Computed values

Task: estimate the HSE06@PBE result for CuPt-type In0.5Al0.5P(11-20) (4.0 Å slab).
Answer: ionization potential (IP) 6.18 eV

Task: estimate the PBE0@PBE result for a 2D form of ordered In0.5Ga0.5Se (space group P3m1) (N = 2 layers) (remark: doubtful).
Answer: ionization potential (IP) 6.49 eV

Q: What does r2SCAN+D3(BJ) give for a sheet of Mo3S4SeTe (space group Cm) (3 layers) (remark: doubtful)?
A: The ionization potential (IP) is 4.37 eV.

Q: What does GGA-PBEsol give for Ga3As2Sb(11-20) (space group P3m1) (4.1 Å slab)?
A: The ionization potential (IP) is 5.09 eV.

Q: What does r2SCAN+D3(BJ)-ATM give for a thin (110)-oriented layer of InAs (approximately 13 Å thick, with Sb on the outermost As sites)?
A: The ionization potential (IP) is 4.75 eV.

Q: What does DFT-LDA give for the (010) surface of MgZn3O4 (space group Cm) (4.9 Å film)?
A: The ionization potential (IP) is 6.15 eV.

Q: What does HSE06@PBE give for the (10-10) surface of wurtzite CdSe (space group P63mc) (15.2 Å film)?
A: The ionization potential (IP) is 6.25 eV.
Experiment gives CdSe (P63mc) an ionisation energy of 6.62 eV (photoemission).

Task: estimate the BLYP result for ordered TaW0.5Mo0.5N2(010) (space group Cm) (6.1 Å slab).
Answer: ionization potential (IP) 3.38 eV

Q: What does GGA-PBE give for the (0001) surface of corundum-type In2O3 (space group R-3c) (4.8 Å film)?
A: The ionization potential (IP) is 5.55 eV.
As measured, In2O3 (Ia-3) has an ionisation energy of 8.15 eV.

Task: estimate the GGA-PBEsol result for the (001) surface of ZnWO4 (space group P2/c) (9.9 Å film).
Answer: ionization potential (IP) 7.81 eV

Task: estimate the GGA-PBEsol result for ordered Hf0.5Zr0.5O2(100) (space group C2/m) (11.8 Å slab) (remark: doubtful: the cell's symmetry or starting geometry may have kept it from a lower structure).
Answer: ionization potential (IP) 6.77 eV

Q: What does revPBE give for the (001) surface of monoclinic LaTaO4 (space group P21/c) (3.8 Å film)?
A: The ionization potential (IP) is 5.75 eV.

Q: What does GGA-PBE give for ordered In0.5Al0.5N(010) (space group Pmc2_1) (17.4 Å slab)?
A: The ionization potential (IP) is 5.06 eV.

Q: What does DFT-LDA give for a 2D form of HfSeS (space group Cm) (N = 2 layers)?
A: The ionization potential (IP) is 6.08 eV.

Q: What does HSE06@PBE give for Zr2O2STe(100) (space group P2_1) (5.8 Å slab)?
A: The ionization potential (IP) is 5.50 eV.

Task: estimate the DFT-LDA result for ordered Sc0.5Al0.5N(010) (space group Pmmn) (8.7 Å slab).
Answer: ionization potential (IP) 4.30 eV

Q: What does HSE06@PBE give for a 2D form of Sn2HfSe6 (space group C2/m) (1-layer slab)?
A: The ionization potential (IP) is 6.30 eV.

Task: estimate the r2SCAN+rVV10 result for InScLa2O6(010) (space group P2_1/c) (8.8 Å slab).
Answer: ionization potential (IP) 5.95 eV

Q: What does PBE+D3(BJ) give for a sheet of H3OF (space group Pnma) (1 layer)?
A: The ionization potential (IP) is 8.85 eV.

Q: What does r2SCAN+D3(BJ) give for a 2D form of AlCl3 (space group C2/m) (1-layer slab)?
A: The ionization potential (IP) is 8.29 eV.

Q: What does DFT-LDA give for 2H delafossite InCuO2(11-20) (6.6 Å slab)?
A: The ionization potential (IP) is 5.01 eV.

Task: estimate the PBE+D3(BJ) result for a 2D form of ordered InSe0.5S0.5 (space group P3m1) (N = 4 layers) (remark: doubtful).
Answer: ionization potential (IP) 5.48 eV

Q: What does GGA-PBEsol give for Al2InP2As(11-20) (space group P3m1) (8.0 Å slab)?
A: The ionization potential (IP) is 5.40 eV.

Task: estimate the PBEsol+D3 result for a 2D form of SnPbI4 (space group P2/m) (N = 3 layers).
Answer: ionization potential (IP) 5.90 eV